Simulation summary

Task: estimate the HSE result for rhombohedral MnMgF<sub>6</sub> (space group R-3, rhombohedral).
Answer: calculated smallest direct gap 5.26 eV

Q: What does HSE give for orthorhombic Al<sub>2</sub>MgSiN<sub>4</sub> (space group Pmn2<sub>1</sub>, orthorhombic)?
A: The calculated smallest direct gap is 5.81 eV.

Task: estimate the HSE result for hexagonal Ca<sub>3</sub>SbN (space group P6<sub>3</sub>/mmc, hexagonal).
Answer: calculated smallest direct gap 1.69 eV

Task: estimate the HSE result for monoclinic AlNbO<sub>4</sub> (aluminum niobate) (space group P2/c, monoclinic).
Answer: calculated smallest direct gap 4.90 eV and calculated E<sub>g</sub>^SOC 4.75 eV

Task: estimate the HSE result for orthorhombic MgBON (space group Pca2<sub>1</sub>, orthorhombic).
Answer: calculated smallest direct gap 6.03 eV, D<sub>calc</sub> 3.26 g cm⁻³ and energy above the convex hull of competing phases 250 meV/atom

Task: estimate the r2SCAN+rVV10 result for monoclinic HgCu<sub>2</sub>SiTe<sub>2</sub>Se<sub>2</sub> (space group C2, monoclinic).
Answer: calculated smallest direct gap 0.23 eV

Task: estimate the r2SCAN+rVV10 result for hexagonal ScTlS<sub>2</sub> (space group P6<sub>3</sub>/mmc, hexagonal).
Answer: calculated smallest direct gap 1.94 eV

Task: estimate the HSE result for As2Te3 (space group P21/c).
Answer: calculated smallest direct gap 1.29 eV
As measured, As2Te3 (P21/c) has a band gap of 1.0 eV.

Task: estimate the HSE result for orthorhombic PdLa<sub>2</sub>Se<sub>3</sub> (space group Pnma, orthorhombic).
Answer: calculated smallest direct gap 0.77 eV

Q: What does HSE give for orthorhombic MnLaN<sub>2</sub> (space group Pmmn, orthorhombic)?
A: The calculated smallest direct gap is 1.27 eV.

Q: What does HSE give for orthorhombic BaAlO<sub>4</sub>B (space group Cccm, orthorhombic)?
A: The calculated smallest direct gap is 6.32 eV and the calculated E<sub>g</sub>^SOC is 6.29 eV.

Q: What does HSE give for chalcopyrite CdSiAs2 (space group I-42d)?
A: The calculated smallest direct gap is 1.51 eV.
Experimentally, it has a band gap of 1.55 eV.

Q: What does HSE give for triclinic V<sub>2</sub>AgO<sub>6</sub> (space group P-1, triclinic)?
A: The calculated smallest direct gap is 1.86 eV.

Q: What does HSE give for monoclinic KRbCO<sub>3</sub> (space group C2/c, monoclinic)?
A: The calculated smallest direct gap is 5.73 eV and the calculated E<sub>g</sub>^SOC is 5.73 eV.

Task: estimate the HSE result for rhombohedral WZrLi<sub>2</sub>O<sub>6</sub> (space group R3, rhombohedral).
Answer: calculated smallest direct gap 4.79 eV and calculated E<sub>g</sub>^SOC 4.59 eV

Task: estimate the HSE result for rhombohedral KBS<sub>2</sub> (potassium metathioborate) (space group R-3c, rhombohedral).
Answer: calculated smallest direct gap 3.76 eV